Simulation summary

ordered PtS0.5Te1.5 (C2/m), two-dimensional structure, 2 layers by r2SCAN+D3(BJ)-ATM+SOC -> calculated band gap 0.00 eV
SrRh2 (P6_3/mmc), (10-10) surface plane, 4.7 Å film by r2SCAN -> calculated band gap 0.00 eV; vs experiment: bulk SrRh2 (Fd-3m): band gap 0 eV (a metal, no gap)
Cr4Al, (110)-oriented film, about 9 Å thick ({310} on the underlying cubic axes) by rev-vdW-DF2 -> calculated band gap 0.00 eV
Ca2Cu3O5 (Cmmm), (100) surface plane, 7.7 Å film by HISS -> calculated band gap 0.00 eV
Sc3Ru3Ge2Si (P-62m) by HSE06 -> calculated band gap 0.00 eV
La2PdGa10 (I4/mmm), (101) surface, 4.3 Å film by HSE06 -> calculated band gap 0.00 eV
ordered Rb0.5K1.5NaAs (P3m1), (11-20) surface plane, 10.6 Å film by HSE06 -> calculated band gap 0.59 eV
Mg4IrPtIn2 (P-6m2) by PBEsol -> calculated band gap 0.00 eV